Computed values

evGW@r²SCAN predicts that barium gallium tantalum oxide (Ba2GaTaO6) in Fm-3m has a calculated band gap of 6.4 eV.
hybrid DFT (HSE06) predicts that TlRbBi2S4 in C2 has a calculated band gap of 1.7 eV.
B3LYP gives Ga2AlN3 in I-4m2 (at 2.5 GPa) a calculated band gap of 4.3 eV. As measured, Ga2AlN3 (alloy, P63mc) has a band gap of 4.09 eV (film, photoluminescence peak).
DFT (LDA) gives lanthanum scandium oxide (LaScO4) in Cm a calculated band gap of 3.3 eV.
optPBE-vdW gives intermetallic WNbRuNi in Pmmm a calculated band gap of 0.0 eV.
hybrid DFT (HSE06) gives magnesium zinc oxide (MgZnO2) in P-4m2 (at 5 GPa) a calculated band gap of 3.8 eV. When MgZnO2 (alloy, P63mc) is measured, the band gap is 4.5 eV (film).
ωB97X gives calcium magnesium selenide (CaMg2Se3) in Immm a calculated band gap of 7.6 eV.
DD-PBE0 gives BiGe2O10Sb3 in P1 a calculated band gap of 4.3 eV.
WC predicts that CdHfF6 in Fm-3m has a calculated band gap of 5.9 eV.
GW (G₀W₀@PBEsol) gives fcc platinum a calculated band gap of 0.0 eV. As measured, it has a band gap of 0 eV (a metal, no gap).
rSCAN predicts that indium gallium aluminum nitride (InGaAl2N4) in P3m1 has a calculated band gap of 1.5 eV.
hybrid DFT (HSE06) gives zinc aluminum bismuth oxide (Zn2AlBiO6) in R3 (biaxial ε_∥ = -2%, (11-20) plane) a calculated band gap of 2.5 eV.
HSE12s predicts that Al2Ga2N3P in P3m1 has a calculated band gap of 0.0 eV.
mBJ predicts that AlAs2In3Sb2 in Cmm2 has a calculated band gap of 0.6 eV.
DFT-PBEsol gives NiWO4 in P2/c (-1.5% biaxial strain in the (100) plane) (remark: not the ground state) a calculated band gap of 0.3 eV. Measurements on NiWO4 (P2/c) find an optical gap of 3.0 eV (from a Tauc plot that assumes an indirect gap, at room temperature, by optical absorption, on a platelet of compacted powder).
hybrid DFT (HSE06) gives wurtzite magnesium oxide in P63mc a calculated band gap of 5.2 eV. Measurements on MgO (Fm-3m) find a band gap of 7.8 eV (direct).
DD-r²SCANH gives NaRbSe in P4/nmm a calculated band gap of 3.0 eV.
hybrid DFT (HSE06) predicts that Ti2MoGa in P4/mmm has a calculated band gap of 0.0 eV.
DFT (r2SCAN) gives LaNaSSe2Sr in Cmcm (keeping the SrLaAgSSe2 lattice) a calculated band gap of 2.0 eV.
DFT-PBEsol gives CuGeAsSe in R3m a calculated band gap of 0.0 eV.
HSEsol gives scandium silver copper silicide (ScAgCuSi) in F-43m (keeping the ScAgCuAl lattice) a calculated band gap of 0.0 eV.
hybrid DFT (HSE06) predicts that silver iridium sulfide (AgIrS2) in R3m has a calculated band gap of 1.3 eV.
DD-r²SCANH gives CaGe2Se4Sr in P2/m (biaxial ε_∥ = -2.4%, (001) plane) a calculated band gap of 2.2 eV.
GW (G₀W₀@PBE) predicts that zinc-blende aluminum arsenide in F-43m (at 3 GPa) has a calculated band gap of 2.0 eV. Measurements on AlAs (zincblende, F-43m) at ambient pressure find a band gap of 2.13 eV (300 K).
hybrid DFT (HSE06) predicts that hexagonal Mn3Ge in P63/mmc (-1.5% uniaxial strain along [0001]) has a calculated band gap of 0.0 eV. As measured, unstrained Mn3Ge (phase not stated) has a band gap of 0 eV (a metal, no gap).
evGW0@r²SCAN predicts that copper iridium sulfide (CuIrS2) in P21/m has a calculated band gap of 1.6 eV.
hybrid DFT (HSE06) predicts that K3H2F in P-3m1 has a calculated band gap of 4.7 eV.
HSE06+D3(BJ) gives Br7ClZn4 in Fmm2 a calculated band gap of 4.3 eV.
r²SCAN+D3(BJ)-ATM gives B2GaInN4 in Amm2 (+3.6% uniaxial deformation along [010], cell otherwise fixed) a calculated band gap of 2.0 eV.
hybrid DFT (HSE06) predicts that intermetallic Ni2In3 in P-3m1 has a calculated band gap of 0.0 eV.
DFT-PBEsol gives GePt4Si in P4mm a calculated band gap of 0.0 eV.
hybrid DFT (HSE06) gives YAu2Si2 in I4/mmm (+4.5% shear strain between [110] and [001]) a calculated band gap of 0.0 eV.